{"compound": "orthorhombic VInO4", "space_group": "Cmcm", "method": "r2SCAN+rVV10", "formation enthalpy [eV per atom]": -2.31}
{"compound": "Fe2P-type Pt2Ge", "space_group": "P-62m", "method": "HSE06, corrected for spin-orbit coupling", "formation enthalpy [eV per atom]": -0.47}
{"compound": "cubic IrHo", "space_group": "Pm-3m", "experiment": "formation enthalpy = -161 kJ/mol, or -0.836 eV/atom (298 K, high temperature calorimetry)", "method": "MS2", "formation enthalpy [eV per atom]": -0.76}
{"compound": "rock-salt LaS", "space_group": "Fm-3m", "experiment": "formation enthalpy = -472 kJ/mol (298 K, solution calorimetry)", "method": "BLYP", "formation enthalpy [eV per atom]": -2.19}
{"compound": "orthorhombic AuLa", "space_group": "Pnma", "method": "LAK", "formation enthalpy [eV per atom]": -0.86}
{"compound": "fluorite-type LuH2", "space_group": "Fm-3m", "experiment": "formation enthalpy = -49.5 kcal/mol (from dissociation pressures)", "method": "r2SCANh", "formation enthalpy [eV per atom]": -0.77}
{"compound": "orthorhombic CoP", "experiment": "formation enthalpy = -146 kJ/mol, or -0.757 eV/atom (298 K)", "method": "r2SCAN+D4", "formation enthalpy [eV per atom]": -0.55}
{"compound": "chalcopyrite SnZnAs2", "space_group": "I-42d", "experiment": "formation enthalpy = -58.6 kJ/mol, or -0.152 eV/atom", "method": "r2SCAN+D3", "formation enthalpy [eV per atom]": -0.25}
{"compound": "corundum-type Mg4Ta2O9", "space_group": "P-3c1", "method": "optB86b-vdW", "formation enthalpy [eV per atom]": -3.02}
{"compound": "tetragonal Be12Ti", "method": "SCAN", "formation enthalpy [eV per atom]": -0.13}
{"compound": "marcasite-type RuP2", "space_group": "Pnnm", "method": "BLYP", "formation enthalpy [eV per atom]": -0.49}
{"compound": "rhombohedral MnBi2Te4", "space_group": "R-3m", "method": "RPBE", "remark": "it relaxed far from the starting structure", "formation enthalpy [eV per atom]": -0.23}
{"compound": "orthorhombic Ag8GeS6", "space_group": "Pna2_1", "experiment": "formation enthalpy = -288 kJ/mol (at 298 K, by electromotive force measurements)", "method": "HSE06+D3", "formation enthalpy [eV per atom]": -0.21}
{"compound": "NaCl-type YSb", "experiment": "formation enthalpy = -50 kcal/mol (NaCl type)", "method": "LAK", "formation enthalpy [eV per atom]": -1.18}
{"compound": "paraelectric SbSI", "space_group": "Pnma", "experiment": "SbSI (phase not stated): formation enthalpy = -25.4 kcal/mol (vapour pressure measurement)", "method": "vdW-DF3-opt2", "formation enthalpy [eV per atom]": -0.36}
{"compound": "tetragonal Co2B", "space_group": "I4/mcm", "method": "AM05", "formation enthalpy [eV per atom]": -0.33}
{"compound": "Cs4Ge(P2Se6)2", "space_group": "Pca21", "method": "DFT (PBE)", "remark": "it relaxed far from the starting structure", "formation enthalpy [eV per atom]": -0.58}
{"compound": "portlandite CaO2H2", "experiment": "formation enthalpy = -235.5 kcal/mol (CdI2 type, 298 K)", "method": "DFT (PBEsol)", "formation enthalpy [eV per atom]": -1.95}
{"compound": "rutile NiF2", "experiment": "formation enthalpy = -651 kJ/mol (298 K, thermochemical tables)", "method": "revPBE", "formation enthalpy [eV per atom]": -1.63}
{"compound": "B2 MgLa", "experiment": "formation enthalpy = -5.7 kcal/mol (298 K)", "method": "MACE-MPA-0 (a learned potential that was trained on PBE), at its own relaxed structure and not DFT's", "formation enthalpy [eV per atom]": -0.12}
{"compound": "orthorhombic SbSeI", "space_group": "Pnma", "experiment": "formation enthalpy = -22.3 kcal/mol (vapour pressure measurement)", "method": "HSE06+D3", "formation enthalpy [eV per atom]": -0.35}
{"compound": "Y5Si3", "space_group": "P63/mcm", "method": "vdW-DF2", "formation enthalpy [eV per atom]": -0.61}
{"compound": "D022 VAl3", "space_group": "I4/mmm", "experiment": "formation enthalpy = -111 kJ/mol (at 298 K, by calorimetry)", "method": "HSEsol", "formation enthalpy [eV per atom]": -0.36}
{"compound": "CuCd(SeO3)2", "space_group": "P21/c", "method": "DFT (LDA)", "formation enthalpy [eV per atom]": -1.06}